Calculated properties

Experiment gives unstrained Ag (P63/mmc) a volume of 18.04 Å³/atom (diffraction).
Task: estimate the PBEsol result for 4H-metallic silver (-0.75% uniaxial strain parallel to [1-100]).
Answer: volume 17 Å³ per atom

As measured, unstrained WS2 (3R, R3m) has an electronic permittivity of 19 (in the basal plane, 298 K, derived from reflectance at 0.83 um).
Task: estimate the PBE+D3(BJ) result for hexagonal tungsten(IV) sulfide (P63/mmc, no. 194) ((0001) in-plane biaxial strain of +0.8%).
Answer: lowest optical phonon at the zone centre (negative if imaginary) 29.25 cm⁻¹ and mean electronic relative permittivity 11.69

Task: estimate the LDA result for trigonal MoWN2 (P3m1, no. 156).
Answer: volume 10 Å³ per atom

Task: estimate the PBEsol result for tetragonal Gd2SiWO8 (I-4, no. 82) (external pressure of 2 GPa).
Answer: volume 12 Å³ per atom